Calculated properties

According to optB88-vdW, orthorhombic TiOCl (space group Pmmn) has a magnetic moment of 0.00 Bohr magnetons per atom.

According to LAK, monoclinic CePO4 (space group P21/c) has a magnetic moment of 0.17 Bohr magnetons per atom.

According to revPBE, orthorhombic BaEu2ZnO5 (space group Pnma) has a magnetic moment of 1.33 Bohr magnetons per atom.

In the lab, GdIr2 (Fd-3m) shows a saturation moment per atom of 2.3 μB (MgCu2 type, 0 K). At the rev-vdW-DF2 level, C15 GdIr2 shows a magnetic moment of 2.34 Bohr magnetons per atom.

At the BLYP level, BaHo2CuO5 (space group Pnma) (remark: in its own antiferromagnetic order; 4f moments left out) shows a magnetic moment of 0.00 Bohr magnetons per atom.

According to optB86b-vdW, B20 CoSi (space group P213) has a magnetic moment of 0.00 Bohr magnetons per atom.

At the BEEF-vdW level, rocksalt NiO (remark: in its own antiferromagnetic order) shows a magnetic moment of 0.00 Bohr magnetons per atom.

According to r2SCAN+D3, hexagonal Sc5Ga3 (space group P63/mcm) has a magnetic moment of 0.00 Bohr magnetons per atom.

Experimentally, Ni3Al (Pm-3m) has a saturation moment per atom of 0.0563 μB (magnetization measurement). According to LAK, L12 Ni3Al has a magnetic moment of 0.27 Bohr magnetons per atom.

At the PBE+D3 level, pyrite-type RuO2 shows a magnetic moment of 0.00 Bohr magnetons per atom.

At the MS2 level, L21 Pd2TiIn shows a magnetic moment of 0.00 Bohr magnetons per atom.

According to vdW-DF-cx, monoclinic Gd(NO3)(OH)2 (space group P21) (remark: in its own antiferromagnetic order) has a magnetic moment of 0.00 Bohr magnetons per atom.

According to LDA, olivine LiNiPO4 (remark: in its own antiferromagnetic order) has a magnetic moment of 0.00 Bohr magnetons per atom.

In experiments on Fe3O4 (Fd-3m), the saturation moment per atom is 0.586 μB (magnetite, 0 K). According to vdW-DF2, magnetite (Fe3O4) (space group Fd-3m) has a magnetic moment of 0.57 Bohr magnetons per atom.

At the HSE06 level, C15 LaRh2 (space group Fd-3m) shows a magnetic moment of 0.00 Bohr magnetons per atom.

As measured, EuZn2P2 (P-3m1) has a saturation moment per atom of 1.36 μB (trigonal CaAl2Si2-type, single crystal, 2 K, SQUID magnetisation isotherm). At the vdW-DF-cx level, EuZn2P2 (space group P-3m1) shows a magnetic moment of 1.40 Bohr magnetons per atom.